Simulation summary

stishovite (SiO2) [P42/mnm], Ag substituting for Si, 1 in 8; DFT-PBE; calculated widest band gap in the vicinity of the Fermi level 3.547 eV; calculated energy gap between occupied and unoccupied states 0.000 eV [measured: undoped SiO2 (P42/mnm): optical gap = 8.75 eV (single crystal, 290 K, optical absorption threshold)]
tantalum diselenide (TaSe2) [P63/mmc], two-dimensional crystal, 4-layer-thick film; PBE+D3(BJ); cleavage energy 0.57 J m⁻²
NbVO5 [Cm], (010) surface, 3.7 Å film; DFT-PBEsol; ionization potential (IP) 6.86 eV
MoCrSi2(001) surface [P21], 9.4 Å thick film; DFT-r2SCAN; workfunction 3.97 eV